Relaxed structures from a DFT study of Co on Pb's site in PbTiO3 (P4mm)

They can include metastable forms and reference structures, such as a clean host or a free molecule. Learned potentials proposed many of the starting structures, and made any amorphous part.

A periodic cell (CoO36Pb11Ti12, charge -1, net moment 2 μB), relaxed in HSE06:
60
Lattice="7.6846 -3.8423 4.4826 3.8423 7.6846 -4.4826 -3.8423 7.6846 4.4826" pbc="T T T"
Co 3.838 7.681 -2.958
O 3.847 5.627 -2.783
Ti 5.77 5.747 -2.387
O 1.916 5.745 -0.674
O 5.794 5.748 -0.666
O 1.926 9.627 -0.667
O 1.973 1.976 -0.627
Pb -0.014 3.822 0.07
Pb 3.843 3.852 0.068
Pb 7.72 3.854 0.087
Pb -0.016 7.684 0.11
Pb 3.86 7.704 0.149
Pb 7.687 7.697 0.1
Pb -0.004 11.549 0.087
Pb 3.853 11.526 0.102
O 5.747 -0.007 1.645
O 3.85 1.937 1.614
O 7.673 1.903 1.626
O 5.778 3.849 1.628
O 1.951 3.867 1.609
O -0.003 5.751 1.639
O 3.851 5.775 1.643
O 7.681 5.772 1.633
O 1.909 7.685 1.639
O 0.001 9.612 1.65
O 1.953 11.503 1.643
O 1.968 0.002 1.718
O -0.001 2.054 1.683
O 9.552 3.844 1.721
O 5.779 7.694 1.661
O 3.851 9.588 1.67
Ti 1.925 1.946 2.076
Ti 5.759 1.927 2.085
Ti 9.606 1.904 2.088
Ti 1.917 5.758 2.093
Ti 5.768 5.759 2.102
Ti 9.61 5.786 2.094
Ti 1.921 9.608 2.114
Ti 5.776 9.616 2.177
O 5.751 1.941 3.804
O 1.94 1.961 3.797
O 1.913 5.747 3.811
O 5.77 5.744 3.821
O 1.917 9.604 3.833
O 5.707 -1.863 3.865
O -1.863 5.712 3.861
O 5.734 9.558 3.885
Pb 3.833 3.835 4.633
Pb -0.024 7.668 4.577
Pb 3.84 7.671 4.592
O 5.726 0.028 6.119
O 0.008 5.751 6.117
O 5.728 7.657 6.115
O 3.838 1.937 6.166
O 1.903 3.838 6.172
O 5.779 3.842 6.151
O 3.83 5.753 6.163
Ti 5.759 1.927 6.635
Ti 1.921 5.759 6.638
Ti 5.756 5.757 6.632

A periodic cell (CoO36Pb11Ti12, charge -1), relaxed in HSE06:
60
Lattice="7.6846 -3.8423 4.4826 3.8423 7.6846 -4.4826 -3.8423 7.6846 4.4826" pbc="T T T"
O 3.854 5.763 -2.789
Co 3.847 7.679 -2.794
Ti 5.776 5.766 -2.358
O 2.013 1.99 -0.646
O 1.92 5.741 -0.65
O 5.797 5.771 -0.632
O 1.936 9.625 -0.64
Pb 0.005 3.803 0.078
Pb 3.849 3.831 0.098
Pb 7.748 3.854 0.081
Pb -0.008 7.685 0.119
Pb 3.866 7.7 0.066
Pb 7.703 7.686 0.119
Pb 3.849 11.545 0.123
Pb 0.009 11.57 0.084
O 5.767 0.002 1.638
O 3.846 1.917 1.644
O 7.696 1.92 1.639
O 1.911 3.834 1.639
O 5.782 3.836 1.641
O 0.005 5.747 1.622
O 0.01 9.621 1.627
O 1.924 -0.001 1.68
O 0.008 1.913 1.678
O 9.614 3.842 1.69
O 3.844 5.736 1.676
O 7.702 5.743 1.654
O 1.894 7.685 1.669
O 5.798 7.684 1.681
O 3.848 9.625 1.689
O 1.917 11.538 1.661
Ti 1.932 1.925 2.109
Ti 5.771 1.924 2.097
Ti 9.614 1.917 2.109
Ti 1.927 5.764 2.103
Ti 5.763 5.762 2.109
Ti 9.616 5.767 2.117
Ti 1.932 9.604 2.114
Ti 5.774 9.608 2.162
O 1.937 1.93 3.832
O 5.774 1.918 3.816
O -1.827 5.703 3.843
O 1.904 5.753 3.822
O 5.778 5.758 3.828
O 1.911 9.606 3.834
O 5.711 -1.854 3.853
O 5.726 9.555 3.866
Pb 3.843 3.84 4.645
Pb -0.033 7.672 4.564
Pb 3.853 7.684 4.584
O 5.774 -0.005 6.133
O 0.005 5.772 6.137
O 5.776 7.691 6.119
O 3.859 1.923 6.164
O 5.793 3.846 6.15
O 1.928 3.851 6.166
O 3.855 5.776 6.158
Ti 5.779 1.923 6.622
Ti 1.936 5.769 6.631
Ti 5.78 5.767 6.616

A periodic cell (CoO36Pb11Ti12, net moment 1 μB), relaxed in HSE06 with forces of up to 0.12 eV/Å left:
60
Lattice="7.6846 -3.8423 4.4826 3.8423 7.6846 -4.4826 -3.8423 7.6846 4.4826" pbc="T T T"
Co 3.84 7.683 -3.022
O 3.845 5.789 -2.826
Ti 5.804 5.722 -2.379
O 1.902 5.727 -0.661
O 5.807 5.737 -0.658
O 1.913 9.641 -0.654
O 1.994 1.985 -0.629
Pb -0.019 3.797 0.066
Pb 3.851 3.849 0.072
Pb 7.733 3.849 0.073
Pb -0.022 7.686 0.111
Pb 7.682 7.704 0.097
Pb 3.862 11.525 0.099
Pb -0.009 11.577 0.071
Pb 3.856 7.701 0.168
O 5.766 0.005 1.633
O -0.002 1.893 1.645
O 3.834 1.901 1.638
O 7.691 1.935 1.646
O 1.906 3.844 1.64
O 5.761 3.837 1.631
O -0.003 5.758 1.638
O 3.835 5.76 1.65
O 0.003 9.61 1.644
O 1.849 0 1.678
O 9.674 3.844 1.682
O 7.692 5.733 1.655
O 1.912 7.685 1.652
O 5.77 7.68 1.656
O 3.84 9.602 1.661
O 1.911 11.528 1.66
Ti 5.759 1.923 2.094
Ti 9.575 1.875 2.105
Ti 1.953 1.968 2.091
Ti 5.754 5.75 2.109
Ti 1.904 5.764 2.102
Ti 9.575 5.812 2.111
Ti 1.912 9.603 2.113
Ti 5.775 9.616 2.166
O 5.757 1.919 3.811
O 1.946 1.953 3.811
O 1.901 5.764 3.821
O 5.764 5.752 3.825
O 1.911 9.605 3.833
O 5.704 -1.847 3.856
O -1.847 5.708 3.859
O 5.72 9.551 3.867
Pb 3.844 3.843 4.644
Pb -0.026 7.67 4.553
Pb 3.837 7.666 4.568
O 5.767 0.002 6.136
O -0.004 5.788 6.131
O 5.774 7.683 6.13
O 3.845 1.916 6.169
O 1.906 3.85 6.171
O 5.778 3.843 6.163
O 3.846 5.778 6.168
Ti 5.767 1.933 6.638
Ti 1.936 5.77 6.635
Ti 5.769 5.753 6.634

A periodic cell (CoO36Pb11Ti12, charge +1, net moment 2 μB), relaxed in DD-RSH-CAM:
60
Lattice="7.6846 -3.8423 4.4826 3.8423 7.6846 -4.4826 -3.8423 7.6846 4.4826" pbc="T T T"
Co 3.838 7.684 -3.096
O 3.841 5.885 -2.828
Ti 5.842 5.699 -2.393
O 1.872 5.711 -0.679
O 5.821 5.724 -0.687
O 1.882 9.659 -0.674
O 1.996 1.979 -0.618
Pb -0.03 3.856 0.061
Pb 3.857 3.862 0.067
Pb 7.704 3.851 0.059
Pb -0.026 7.683 0.129
Pb 7.667 7.723 0.1
Pb -0.014 11.518 0.07
Pb 3.885 11.513 0.106
Pb 3.857 7.705 0.215
O 1.796 -0.001 1.643
O 5.775 0.007 1.631
O -0.004 1.798 1.647
O 3.836 1.89 1.644
O 7.692 1.949 1.648
O 5.751 3.836 1.627
O -0.005 5.764 1.647
O 3.831 5.761 1.647
O 0.002 9.603 1.649
O 1.887 3.839 1.651
O 9.724 3.845 1.65
O 7.688 5.727 1.659
O 1.921 7.687 1.66
O 5.758 7.678 1.656
O 3.838 9.605 1.661
O 1.892 11.533 1.665
Ti 9.536 1.849 2.099
Ti 5.762 1.92 2.091
Ti 1.991 1.992 2.08
Ti 5.747 5.743 2.106
Ti 1.901 5.766 2.105
Ti 9.535 5.838 2.104
Ti 1.908 9.601 2.116
Ti 5.78 9.62 2.178
O 5.772 1.905 3.798
O 1.962 1.956 3.785
O 1.903 5.773 3.812
O 5.768 5.76 3.811
O 1.91 9.606 3.825
O 5.71 -1.845 3.856
O -1.846 5.711 3.869
O 5.72 9.553 3.866
Pb 0.013 7.666 4.54
Pb 3.83 7.645 4.573
Pb 3.848 3.842 4.677
O 5.788 -0.002 6.149
O 0.001 5.799 6.138
O 5.796 7.689 6.145
O 3.848 1.906 6.185
O 5.775 3.841 6.188
O 1.91 3.852 6.184
O 3.854 5.783 6.183
Ti 1.948 5.774 6.648
Ti 5.766 1.938 6.661
Ti 5.769 5.747 6.658

A periodic cell (CoO36Pb11Ti12, charge -1), relaxed in DD-RSH-CAM with forces of up to 0.15 eV/Å left:
60
Lattice="7.6846 -3.8423 4.4826 3.8423 7.6846 -4.4826 -3.8423 7.6846 4.4826" pbc="T T T"
O 3.854 5.755 -2.783
Co 3.85 7.682 -2.82
Ti 5.783 5.76 -2.36
O 2.012 1.99 -0.656
O 1.917 5.741 -0.663
O 1.931 9.624 -0.655
O 5.799 5.767 -0.649
Pb 0.006 3.788 0.106
Pb 3.851 3.832 0.11
Pb 7.766 3.85 0.114
Pb -0.003 7.688 0.13
Pb 3.861 7.702 0.065
Pb 7.702 7.69 0.133
Pb 3.853 11.54 0.127
Pb 0.007 11.583 0.111
O 5.763 0.001 1.642
O 3.848 1.924 1.643
O 7.694 1.911 1.643
O 1.919 3.837 1.637
O 5.783 3.838 1.641
O 0.003 5.749 1.626
O 0.008 9.621 1.633
O 1.937 0.001 1.688
O 0.007 1.925 1.685
O 9.606 3.842 1.695
O 3.847 5.741 1.671
O 7.7 5.754 1.651
O 1.897 7.684 1.667
O 5.793 7.684 1.675
O 3.849 9.622 1.683
O 1.926 11.536 1.661
Ti 1.937 1.934 2.107
Ti 5.771 1.925 2.097
Ti 9.607 1.911 2.11
Ti 1.928 5.764 2.099
Ti 5.763 5.762 2.11
Ti 9.609 5.773 2.118
Ti 1.931 9.602 2.109
Ti 5.773 9.606 2.156
O 5.706 -1.853 3.837
O 1.942 1.933 3.816
O 5.773 1.92 3.803
O -1.827 5.702 3.833
O 1.91 5.754 3.805
O 5.776 5.761 3.815
O 5.718 9.546 3.848
O 1.918 9.604 3.816
Pb -0.047 7.673 4.586
Pb 3.848 7.68 4.604
Pb 3.842 3.84 4.663
O 5.768 -0.002 6.135
O 0.008 5.763 6.136
O 5.772 7.688 6.124
O 3.859 1.924 6.164
O 1.925 3.849 6.165
O 5.794 3.845 6.152
O 3.855 5.774 6.16
Ti 5.778 1.923 6.625
Ti 1.938 5.769 6.628
Ti 5.781 5.766 6.619

A periodic cell (CoO36Pb11Ti12, charge -1, net moment 2 μB), relaxed in DD-RSH-CAM with forces of up to 0.11 eV/Å left:
60
Lattice="7.6846 -3.8423 4.4826 3.8423 7.6846 -4.4826 -3.8423 7.6846 4.4826" pbc="T T T"
Co 3.85 7.675 -3.472
O 3.862 5.771 -2.801
Ti 5.811 5.739 -2.357
O 1.908 5.741 -0.654
O 5.795 5.748 -0.652
O 1.955 1.925 -0.637
O 1.922 9.633 -0.435
Pb 3.869 3.853 0.096
Pb 7.769 3.866 0.146
Pb 0.019 7.705 0.134
Pb 0.018 11.54 0.119
Pb 3.845 11.498 0.128
Pb -0.036 3.793 0.157
Pb 3.852 7.72 0.172
Pb 7.706 7.684 0.176
O 3.853 1.905 1.62
O 5.742 3.829 1.648
O 3.846 5.769 1.625
O 7.623 5.76 1.649
O 1.945 7.678 1.65
O 1.918 -0.012 1.666
O 5.773 -0.008 1.652
O 0.069 1.893 1.664
O 7.681 1.9 1.656
O 1.942 3.849 1.652
O 9.637 3.78 1.67
O 0.019 5.786 1.68
O 5.755 7.707 1.674
O -0.006 9.6 1.671
O 3.866 9.616 1.666
O 1.926 11.541 1.675
Ti 5.766 1.921 2.103
Ti 9.582 1.885 2.122
Ti 1.961 1.956 2.106
Ti 1.924 5.76 2.107
Ti 5.766 5.755 2.113
Ti 1.924 9.605 2.072
Ti 5.791 9.625 2.167
Ti 9.594 5.786 2.254
O 5.76 -1.897 3.847
O 5.758 1.93 3.805
O 1.958 1.961 3.814
O 1.947 5.76 3.814
O 5.768 5.753 3.823
O 1.922 9.593 3.783
O -1.889 5.757 3.868
O 5.771 9.594 3.865
Pb 3.85 3.837 4.629
Pb -0.023 7.673 4.591
Pb 3.836 7.674 4.599
O 5.766 0.082 6.146
O 5.777 3.852 6.144
O 5.771 7.672 6.138
O 3.844 1.947 6.172
O 1.922 3.852 6.164
O 0.015 5.763 6.151
O 3.847 5.772 6.154
Ti 5.774 1.938 6.645
Ti 1.944 5.763 6.627
Ti 5.765 5.75 6.63

A periodic cell (CoO36Pb11Ti12, net moment 1 μB), relaxed in DD-RSH-CAM:
60
Lattice="7.6846 -3.8423 4.4826 3.8423 7.6846 -4.4826 -3.8423 7.6846 4.4826" pbc="T T T"
Co 3.841 7.689 -3.145
O 3.846 5.777 -2.826
Ti 5.81 5.721 -2.371
O 1.892 5.72 -0.669
O 5.815 5.728 -0.666
O 1.905 9.651 -0.663
O 1.978 1.972 -0.637
Pb -0.016 3.801 0.084
Pb 3.85 3.847 0.084
Pb 7.738 3.849 0.103
Pb -0.019 7.686 0.123
Pb 7.683 7.704 0.111
Pb 3.863 11.524 0.111
Pb -0.01 11.577 0.1
Pb 3.856 7.702 0.189
O 5.76 0.002 1.64
O -0.001 1.912 1.642
O 3.838 1.91 1.639
O 7.686 1.926 1.648
O 1.915 3.848 1.642
O 5.76 3.839 1.637
O -0.005 5.762 1.646
O 3.838 5.767 1.644
O 1.919 7.685 1.646
O 1.879 0 1.678
O 9.647 3.844 1.683
O 7.689 5.75 1.658
O 5.764 7.683 1.655
O 0 9.604 1.651
O 3.842 9.596 1.66
O 1.92 11.526 1.662
Ti 5.759 1.921 2.096
Ti 9.568 1.872 2.111
Ti 1.96 1.972 2.098
Ti 5.758 5.748 2.107
Ti 1.903 5.761 2.1
Ti 9.571 5.815 2.117
Ti 1.907 9.605 2.112
Ti 5.779 9.62 2.158
O 5.714 -1.859 3.844
O 5.756 1.92 3.801
O 1.954 1.962 3.802
O -1.858 5.714 3.849
O 1.907 5.762 3.806
O 5.762 5.753 3.811
O 1.915 9.604 3.818
O 5.727 9.556 3.851
Pb -0.032 7.67 4.578
Pb 3.829 7.664 4.595
Pb 3.841 3.838 4.654
O 5.764 0.009 6.14
O 0.002 5.776 6.136
O 5.767 7.679 6.133
O 3.845 1.916 6.169
O 1.906 3.848 6.172
O 5.775 3.844 6.162
O 3.845 5.77 6.165
Ti 5.766 1.935 6.638
Ti 1.938 5.769 6.632
Ti 5.766 5.754 6.635

A periodic cell (CoO36Pb11Ti12, net moment 3 μB), relaxed in DD-RSH-CAM with forces of up to 0.11 eV/Å left:
60
Lattice="7.6846 -3.8423 4.4826 3.8423 7.6846 -4.4826 -3.8423 7.6846 4.4826" pbc="T T T"
Co 3.839 7.68 -3.487
O 3.842 5.788 -2.813
Ti 5.798 5.738 -2.365
O 1.899 5.74 -0.655
O 5.796 5.748 -0.658
O 1.908 9.63 -0.653
O 1.93 1.928 -0.631
Pb -0.014 3.803 0.116
Pb 3.858 3.849 0.107
Pb 7.745 3.845 0.111
Pb -0.014 7.689 0.137
Pb 7.684 7.699 0.127
Pb 3.854 11.526 0.133
Pb -0.013 11.571 0.122
Pb 3.853 7.701 0.177
O 3.841 1.917 1.647
O 5.76 3.84 1.647
O 3.839 5.763 1.643
O 1.892 -0.001 1.662
O 5.765 -0.002 1.659
O -0.003 1.891 1.662
O 7.689 1.923 1.657
O 1.915 3.842 1.652
O 9.631 3.843 1.668
O -0.008 5.766 1.667
O 7.689 5.755 1.661
O 1.922 7.688 1.653
O 5.765 7.688 1.659
O -0.004 9.603 1.672
O 3.844 9.605 1.662
O 1.914 11.531 1.668
Ti 5.764 1.92 2.106
Ti 9.576 1.891 2.123
Ti 1.95 1.951 2.1
Ti 1.905 5.763 2.105
Ti 5.76 5.752 2.108
Ti 9.576 5.794 2.124
Ti 1.91 9.607 2.12
Ti 5.784 9.625 2.147
O 5.764 -1.908 3.847
O 1.948 1.946 3.806
O 5.759 1.921 3.81
O 1.924 5.762 3.81
O 5.758 5.76 3.812
O 1.922 9.602 3.825
O 5.771 9.602 3.846
O -1.911 5.761 3.854
Pb 3.844 3.841 4.626
Pb -0.039 7.673 4.6
Pb 3.829 7.669 4.61
O 3.846 1.918 6.149
O 1.916 3.847 6.149
O 0.003 5.766 6.15
O 5.764 0.003 6.157
O 5.767 3.843 6.152
O 3.846 5.77 6.15
O 5.767 7.684 6.155
Ti 5.758 1.938 6.637
Ti 5.76 5.75 6.636
Ti 1.944 5.762 6.63

A periodic cell (CoO36Pb11Ti12, charge -1, net moment 4 μB), relaxed in HSE06 with forces of up to 0.18 eV/Å left:
60
Lattice="7.6846 -3.8423 4.4826 3.8423 7.6846 -4.4826 -3.8423 7.6846 4.4826" pbc="T T T"
Co 3.843 7.671 -3.476
O 3.853 5.779 -2.806
Ti 5.797 5.744 -2.362
O 1.93 1.918 -0.628
O 1.896 5.744 -0.644
O 5.789 5.749 -0.643
O 1.907 9.638 -0.451
Pb -0.043 3.789 0.124
Pb 3.859 3.843 0.079
Pb 7.761 3.865 0.113
Pb 0.002 7.698 0.117
Pb 3.848 7.713 0.142
Pb 7.699 7.681 0.15
Pb 0.006 11.548 0.097
Pb 3.834 11.511 0.113
O 5.755 -0.009 1.639
O 3.841 1.9 1.62
O 7.677 1.911 1.648
O 1.926 3.845 1.647
O 5.74 3.828 1.639
O 3.84 5.763 1.621
O 7.633 5.757 1.647
O 1.936 7.679 1.646
O 1.904 -0.012 1.655
O 0.044 1.882 1.66
O 9.634 3.795 1.661
O 0.008 5.78 1.673
O 5.748 7.709 1.667
O -0.016 9.603 1.664
O 3.858 9.621 1.657
O 1.911 11.542 1.669
Ti 1.941 1.947 2.098
Ti 5.758 1.919 2.097
Ti 9.581 1.893 2.119
Ti 1.915 5.76 2.103
Ti 5.769 5.757 2.102
Ti 1.914 9.606 2.072
Ti 9.588 5.781 2.24
Ti 5.787 9.631 2.16
O 5.753 1.927 3.813
O 1.946 1.96 3.82
O 1.941 5.763 3.822
O 5.767 5.759 3.826
O 1.917 9.591 3.796
O 5.758 -1.903 3.856
O -1.91 5.759 3.874
O 5.769 9.605 3.87
Pb 3.845 3.838 4.613
Pb -0.04 7.673 4.563
Pb 3.834 7.679 4.583
O 5.763 0.066 6.146
O 5.765 3.849 6.131
O 1.911 3.855 6.144
O 0.006 5.769 6.146
O 3.838 5.774 6.136
O 5.767 7.675 6.139
O 3.835 1.939 6.15
Ti 5.758 1.935 6.641
Ti 5.748 5.746 6.629
Ti 1.938 5.76 6.625

A periodic cell (CoO36Pb11Ti12, charge -1, net moment 4 μB), relaxed in DD-RSH-CAM with forces of up to 0.13 eV/Å left:
60
Lattice="7.6846 -3.8423 4.4826 3.8423 7.6846 -4.4826 -3.8423 7.6846 4.4826" pbc="T T T"
Co 3.844 7.671 -3.472
O 3.854 5.771 -2.804
Ti 5.799 5.74 -2.361
O 1.892 5.738 -0.663
O 5.79 5.751 -0.658
O 1.943 1.927 -0.641
O 1.904 9.642 -0.448
Pb -0.044 3.797 0.139
Pb 3.852 3.848 0.09
Pb 7.755 3.876 0.131
Pb 0.005 7.705 0.128
Pb 0.013 11.529 0.105
Pb 3.83 11.505 0.121
Pb 3.841 7.722 0.167
Pb 7.7 7.679 0.166
O 5.758 -0.01 1.639
O 3.844 1.903 1.618
O 7.676 1.906 1.646
O 1.932 3.847 1.643
O 5.739 3.83 1.638
O 3.837 5.768 1.62
O 7.618 5.762 1.64
O 1.93 7.681 1.647
O 1.917 -0.014 1.655
O 0.065 1.887 1.652
O 9.625 3.776 1.655
O 0.008 5.781 1.67
O 5.745 7.71 1.664
O -0.016 9.604 1.667
O 3.854 9.617 1.66
O 1.913 11.541 1.673
Ti 1.948 1.949 2.095
Ti 5.758 1.92 2.093
Ti 9.58 1.888 2.112
Ti 1.912 5.758 2.098
Ti 5.762 5.756 2.097
Ti 1.911 9.61 2.074
Ti 9.589 5.783 2.238
Ti 5.783 9.629 2.159
O 5.751 -1.895 3.843
O 5.75 1.933 3.794
O 1.954 1.962 3.805
O 1.936 5.759 3.805
O 5.764 5.759 3.81
O 1.915 9.591 3.786
O -1.897 5.751 3.863
O 5.764 9.588 3.858
Pb 3.839 3.832 4.632
Pb -0.028 7.669 4.582
Pb 3.839 7.678 4.598
O 5.761 0.082 6.135
O 5.766 3.851 6.143
O 0.004 5.767 6.144
O 3.837 5.771 6.147
O 5.765 7.671 6.135
O 3.835 1.945 6.166
O 1.909 3.852 6.159
Ti 5.762 1.936 6.639
Ti 1.933 5.762 6.624
Ti 5.753 5.751 6.627
